Computed values

We ran r²SCAN on a neutral H interstitial in PdAuSn8 [C2] (30-atom cell, from the pure elements) (remark: doubtful: it includes the strain energy of another functional's geometry) and found that its formation energy is 0.5 eV.
We ran GGA-PBE on the (11-20) surface plane of trigonal CdHgS₂ [#156] (thickness t = 4.2 Å) and found that its surface energy is 0.2 J/m².
We ran GGA-PBE on a neutral N antisite on the Al site in a sheet of aluminum nitride (Al-rich limit, 32-atom supercell) and found that its formation energy is 10.3 eV.
When ScIn2AlN4 [Cm] is calculated with r2SCAN+SOC, the electron effective mass is 0.22 electron masses.
When rhombohedral chromium silicon telluride [#148] is calculated with HSE06, the calculated band gap is 0.8 eV. Experimentally, it has a band gap of 0.4 eV (layered rhombohedral R-3, single crystal, 300 K, UV-visible absorption).
When the (001) surface of In [Fm-3m] (9.5 Å film) is calculated with GGA-PBE, the mean distance to the nearest neighbour is 3.364 Å, the distance between the film's outermost nuclei is 7.193 Å and the shortest distance between two atoms is 3.341 Å.
When the (110) surface plane of orthorhombic Fe₂PtPd [#47] (thickness t = 8.7 Å) is calculated with LDA, the magnetic moment is 1.7 μB per atom.
When the (110) surface plane of chalcopyrite copper gallium diselenide [#122] (thickness t = 10.0 Å) is calculated with GGA-PBE, the ionization energy is 5.2 eV.
We ran LDA on a nanosheet of W₂MoS₆ and found that its ionization energy is 6.0 eV.
We ran GGA-PBEsol on tetragonal MnHg₂S₃ [#119] and found that its lattice constant a is 4.031 Å and its lattice constant c is 17.18 Å.
We ran HSE06@PBE on a nanosheet of tungstenite (tungsten disulfide) [#194] (2-layer) and found that its ionization energy is 5.6 eV. Experimentally, WS2 (R3m) has an ionisation energy of 5.74 eV (film, 1 layer).
When the (110) surface plane of zinc-blende aluminum antimonide (thickness t = 10.9 Å) is calculated with HSE06+D3(BJ), the electron affinity is 4.2 eV. In experiments on it, the electron affinity is 3.6 eV (single crystal, (110) face, 300 K).